DFT results

When SnO2 (P42/mnm) is measured, the volume is 11.92 Å³/atom (diffraction). rutile SnO₂ was studied in HSE06 hybrid DFT, where its mean atomic volume equals 12.0 Å3/atom.

Within optB88-vdW, B2 PdAl (Pm3̄m) is found to have a computed band gap Eg of 0.00 eV.

Within DFT (PBEsol), AuNi2InSn4 (P-3m1) (-0.5% biaxial strain in the (11-20) plane) is found to have a mean atomic volume of 20.2 Å3/atom.

FeMg₅Cd (Ama2) was studied in DFT (PBEsol) (remark: not the ground state), where its net magnetization equals 0.25 μB/atom.

NdNi4Si (Cmmm) was studied in r2SCAN meta-GGA, where its net magnetization equals 0.52 μB/atom.

Within SevenNet-l3i5 (machine-learned potential), FeCo₄Zn₅ (P4/mmm) (remark: doubtful: it relaxed to a cell whose proportions differ from the given one's by over 8%) is found to have a lowest ω_opt(Γ) (< 0 if imaginary) of 54.78 cm⁻¹.

Within PET-OMat-S (machine-learned potential), WIr₄Ag₃ (I4/mmm) is found to have an elastic stiffness c44 of 88.29 GPa, a VRH Poisson's ratio of 0.321, a longitudinal acoustic velocity (polycrystalline average) of 4.250 km s⁻¹, a transverse elastic wave velocity in the polycrystal of 2.183 km s⁻¹ and a Debye temperature ΘD from the average sound velocity of 290.4 K.

Experiment gives ZnAs2 (P21/c) a volume of 23.29 Å³/atom (diffraction). ZnAs₂ (Pa3̄) was studied in PET-OMat-S (machine-learned potential), where its mean atomic volume equals 20.0 Å3/atom.

Within sX-LDA, Rb₂AsGeH (P2₁/m) is found to have a computed direct gap Eg,dir of 0.523 eV.

LiCrTe₂ (P3̄m1) was studied in WC, where its compression modulus equals 44 GPa.

Within MACE-MPA-0 (machine-learned potential), ScTaCo₄Ga₂ (P6̄m2) is found to have a mean atomic volume of 14.0 Å3/atom.

Experimentally, HfPd (Cmcm) has a formation enthalpy of -134.8 kJ/mol, or -0.6986 eV/atom (high-temperature mixing calorimetry at 1400 K). HfPd (P4/nmm) was studied in MS-PBEl, where its E_f equals -0.66 eV/atom.

AsSe (P2₁/c) (at p = 6 GPa) was studied in HSE06+D3(BJ), where its computed direct gap Eg,dir equals 1.477 eV.

Within SevenNet-l3i5 (machine-learned potential), GdCoGe₃ (I4mm) is found to have a compression modulus of 100 GPa.

Ba3Bi2P4 (C2/c) was studied in r2SCAN meta-GGA, where its effective mass of electrons equals 0.57 mₑ.

ZrMoWO₈ (Cm) (at p = 6 GPa) was studied in MGGAC, where its hole eff. mass (directional harmonic avg.) equals 1.854 mₑ.

Within PBE0@PBE, GaAlSb₂ (Cm) is found to have a computed band gap Eg of 1.52 eV.

Within DFT (PBEsol), CoNi₂Zn (P4/mmm) is found to have an average DOS within approximately ±0.2 eV of the Fermi level of 0.878 states/eV per atom, an average band velocity magnitude at EF of 3.008 10⁵ m/s, a spin polarization ratio near the Fermi energy of -57.38 %, a G_VRH of 91.48 GPa, a Young's modulus E in the Hill approximation of 237.4 GPa and an elastic stiffness c11 of 334.1 GPa.

In the lab, Ni (Fm-3m) shows an ordered moment of 0.62 μB (for Ni, neutron scattering). Within DFT (PBEsol), bcc Ni is found to have an average band velocity magnitude at EF of 2.476 10⁵ m/s, a spin polarization ratio near the Fermi energy of -61.62 %, a maximum spin magnetic moment on a single atom of 0.551 Bohr magnetons and an energy relative to the face-centred cubic (fcc) structure of 100.7 meV atom⁻¹.

Within PBEsol+DMFT, ZnRhSi₂ (P4/nmm) (+4.5% [010] uniaxial strain) is found to have a long-time d-shell moment in the paramagnet (maximum over sites) of 0.000 Bohr magnetons, a highest instantaneous on-site magnetic moment of the d electrons of 1.121 Bohr magnetons and a quasiparticle mass enhancement of 1.025.

AlInSi2S6 (P312) was studied in HSE03, where its computed direct gap Eg,dir equals 2.933 eV.

Fe4Pt3Ni2 (C2/m) (on the lattice of Fe4Pt3Pd2) was studied in PBEsol+DMFT, where its long-time d-shell moment in the paramagnet (maximum over sites) equals 2.673 Bohr magnetons and its highest instantaneous on-site magnetic moment of the d electrons equals 2.873 Bohr magnetons.

Within SOGGA, InB₂As₃ (P6₃/m) (remark: doubtful: it includes the strain energy of another functional's geometry) is found to have an E_f of 0.51 eV/atom.

InBr₂I (P6₃/mmc) was studied in DFT-LDA (remark: doubtful: it includes the strain energy of another functional's geometry), where its E_f equals -0.55 eV/atom.